Simulation summary

When a neutral As vacancy defect in omeiite (OsAs$_2$) (24-atom supercell) is calculated with TPSS, the calculated maximum bandgap in the neighbourhood of the Fermi energy is 0.426 eV and the calculated electronic gap between occupied and empty levels is 0.000 eV. When undoped OsAs2 (Pnnm) is measured, the band gap is 0.9 eV (powder, 300 K, optical reflectance).
When substitutional Ga on the In site (next to 1 As and 3 P) in In$_6$P$_5$As (C222, #21) (on 1 of 12 sublattice sites) is calculated with PBE0@PBE, the calculated maximum bandgap in the neighbourhood of the Fermi energy is 1.758 eV and the calculated electronic gap between occupied and empty levels is 1.758 eV.
We ran DFT (LDA) on c-boron arsenide and found that its calculated maximum bandgap in the neighbourhood of the Fermi energy is 1.233 eV and its calculated electronic gap between occupied and empty levels is 1.233 eV. Experimentally, it has a band gap of 1.81 eV (cubic).
We ran hybrid DFT (HSE06) on Ti substituting for In in ScInN2 (R-3m) (under +1.6% of biaxial strain in the (0001) plane ({111} on the underlying cubic axes), 7.69% Ti) (remark: doubtful) and found that its calculated maximum bandgap in the neighbourhood of the Fermi energy is 1.271 eV.
We ran HSE06@PBE on HfSi3O8 (C2/m) and found that its calculated maximum bandgap in the neighbourhood of the Fermi energy is 5.512 eV and its calculated electronic gap between occupied and empty levels is 5.512 eV.
When a neutral S vacancy (next to 3 Hg and 1 Zn) in CdHgZn2S4 (P3m1) (under +2.4% of biaxial strain in the (0001) plane, 32-atom cell) is calculated with HSE06@PBE, the calculated maximum bandgap in the neighbourhood of the Fermi energy is 1.752 eV and the calculated electronic gap between occupied and empty levels is 1.752 eV.
We ran optB88-vdW on Se substituting for I in TlI (Cmcm) (1 in 12) and found that its calculated maximum bandgap in the neighbourhood of the Fermi energy is 1.733 eV and its calculated electronic gap between occupied and empty levels is 0.000 eV. When undoped TlI (Cmcm) is measured, the band gap is 2.79 eV.
We ran DFT-PBEsol on Al substituting for Zn (site 2 of 5) in MgZn5O6 (P3m1) (1 in 15) and found that its calculated maximum bandgap in the neighbourhood of the Fermi energy is 0.843 eV and its calculated electronic gap between occupied and empty levels is 0.000 eV.
When a neutral Al interstitial in AuAlC2N4 (C2/m) (24-atom cell) is calculated with revPBE, the calculated maximum bandgap in the neighbourhood of the Fermi energy is 1.218 eV and the calculated electronic gap between occupied and empty levels is 0.000 eV.
We ran SCAN on substitutional Li on the Mg site (site 3 of 5) in Mg$_7$ZnO$_8$ (P2/m, #10) (dopant: Li, 14.3%) and found that its calculated maximum bandgap in the neighbourhood of the Fermi energy is 4.817 eV and its calculated electronic gap between occupied and empty levels is 0.000 eV.
We ran DFT-PBEsol on hafnium germanate (HfGeO$_4$) (Cmmm, #65) ((010) biaxial strain ε$_∥$ = -0.8%, ordered-cell indexing) and found that its calculated maximum bandgap in the neighbourhood of the Fermi energy is 1.732 eV and its calculated electronic gap between occupied and empty levels is 1.732 eV.
We ran HSE06@PBE on a neutral O interstitial in MgCd3Zn2O6 (P3m1) (36-atom cell) and found that its calculated maximum bandgap in the neighbourhood of the Fermi energy is 1.607 eV and its calculated electronic gap between occupied and empty levels is 1.607 eV.
When I substituting for Se in Tl3VSe4 (I-43m) (1 in 16) is calculated with mBJ, the calculated maximum bandgap in the neighbourhood of the Fermi energy is 1.043 eV and the calculated electronic gap between occupied and empty levels is 0.000 eV.
When a neutral La vacancy defect in La$_2$PbSnO$_6$ (R$\bar{3}$, #148) (30-atom supercell) is calculated with DFT-PBE, the calculated maximum bandgap in the neighbourhood of the Fermi energy is 1.524 eV and the calculated electronic gap between occupied and empty levels is 0.000 eV.
We ran DFT (LDA) on a neutral Se-on-S antisite defect in Pb$_2$SSe (R$\bar{3}$m, #166) (28-atom supercell) and found that its calculated maximum bandgap in the neighbourhood of the Fermi energy is 0.372 eV and its calculated electronic gap between occupied and empty levels is 0.372 eV. In the lab, undoped PbS0.5Se0.5 (alloy, Fm-3m) shows a band gap of 0.33 eV (300 K).
When an ultrathin sheet of Bi$_3$SbSe$_6$ is calculated with hybrid DFT (HSE06), the calculated maximum bandgap in the neighbourhood of the Fermi energy is 1.237 eV and the calculated electronic gap between occupied and empty levels is 1.237 eV.